Simulation summary

Crystal; Space group; System; Functional; Remark; Result; expt.
CoO; R3m; -1% biaxial strain in the (0001) plane; GGA-PBEsol; doubtful: the cell's symmetry or starting geometry may have kept it from a lower structure; magnetic moment 0.00 μB per atom; -
defect chalcopyrite cadmium thiogallate; I-4; -; WC; -; hole mass (harmonic mean over directions) 0.444 m_e; hole mass = 0.59 m_e (single crystal, 10 K, analysis of measured exciton spectra)
tin dioxide (SnO2); Fd-3m; -; PBEsol+U; -; volume 29.0 Å³ per atom; SnO2 (P42/mnm): volume = 11.92 Å³/atom (diffraction)
Cr4OS3I4; Pmm2; -; rev-vdW-DF2; -; formation energy -0.81 eV per atom; -
FeNaKF4; I4mm; at 6 GPa; GGA-PBEsol; -; "lattice constant a 3.987 Å; lattice constant c 11.77 Å; density 3.443 g/cm³; mean distance to the nearest neighbour 2.063 Å; shortest distance from Na to its first shell of neighbours 2.234 Å; longest distance from Na to its first shell of neighbours 2.833 Å"; -
WTi4C5; R-3m; -; LAK; -; density of states within about 0.2 eV of the Fermi level 0.199 states/eV per atom; -
AlBN2; Pmm2; -; rev-vdW-DF2; doubtful; hole mass (harmonic mean over directions) 1.085 m_e; -
AlScIn2N4; I-4; -; GGA-PBEsol; -; volume 13.8 Å³ per atom; -